Computed values

WC predicts that Co6SiGe2 (No. 189) has a magnetization M of 0.57 μB per atom. HSE06 predicts that MgHg2ZnTe4 (No. 115) (remark: without LO-TO splitting) has a highest-frequency Γ mode without LO–TO splitting of 271 1/cm. PET-MAD-S 1.6 (machine-learned potential) predicts that Pd2Cd5Au (No. 65) has a polycrystalline shear modulus in the Voigt-Reuss-Hill approximation of 22.08 GPa, a Hill-averaged Young's modulus of 61.56 GPa, a frequency of the highest optical mode at Γ in the computed cell of 172.4 1/cm, a polycrystalline Poisson's ratio ν (Hill average) of 0.394, a vL (polycrystal) of 3.371 km/s and a transverse wave speed cT in a polycrystalline solid of 1.411 km/s. r2SCAN predicts that InAlP2 (P3m1) (-0.75% uniaxial strain along [0001]) has a mean lateral strain ε_lat of 0.158 %. HSE06 gives tetragonal AgGaS2 (+1.5% [001] uniaxial strain) a V/N of 21.8 Å3/atom. As measured, unstrained AgGaS2 (I-42d) has a volume of 21.15 Å³/atom (diffraction). r2SCAN gives ordered YTe0.5S0.5 (No. 160) (remark: without LO-TO splitting) a highest-frequency Γ mode without LO–TO splitting of 300 1/cm. r2SCAN+SOC gives Sn2Si3C4Ge (No. 160) (at a pressure of 3 GPa) an electronic DOS in a window of about ±0.2 eV centered on the Fermi energy of 0.097 states/eV per atom. PET-MAD-S 1.6 (machine-learned potential) gives KMgPCl6 (No. 149) a polycrystalline shear modulus in the Voigt-Reuss-Hill approximation of 7.74 GPa, a Hill-averaged Young's modulus of 20.51 GPa, an elastic stiffness constant C11 of 39.19 GPa, an elastic stiffness constant C12 of 24.67 GPa, an elastic stiffness constant C13 of 12.25 GPa and an elastic stiffness constant C33 of 19.03 GPa.